Computed values

SiGe5P8 [Pm] by r²SCAN -> calculated energy gap 0.00 eV
Sn3GeSi2N8 [Pm, #6], uniaxial [010] strain of -1.5% by PBE -> largest N–ligand distance in the first coordination shell 2.087 angstrom, mean ε_trans 0.243 %
cubic SrTiO3 [Pm-3m, #221], using the CaTiO3 cell parameters by PET-OMat-S (machine-learned potential) -> polycrystalline shear modulus in the Voigt-Reuss-Hill approximation 119.7 GPa, aggregate Young's modulus Y (VRH) 299.6 GPa, elastic constant C11 371.9 GPa, elastic constant C12 115.4 GPa, elastic constant C44 114.3 GPa, ν_VRH 0.252 [experiment: SrTiO3 (perovskite, Pm-3m): shear modulus = 117 GPa (isotropic aggregate value); unstrained SrTiO3 (Pm-3m): Young's modulus = 267 GPa, Poisson's ratio = 0.23; unstrained SrTiO3 (cubic perovskite, Pm-3m): C11 = 317.6 GPa (single crystal, 295 K), C12 = 104 GPa (resonant ultrasound spectroscopy); unstrained SrTiO3 (cubic, Pm-3m): C44 = 127 GPa]
Ni3Fe4 [C2/m, #12] by LDA (remark: doubtful: it includes the strain energy of another functional's geometry) -> formation energy per atom 0.15 eV atom⁻¹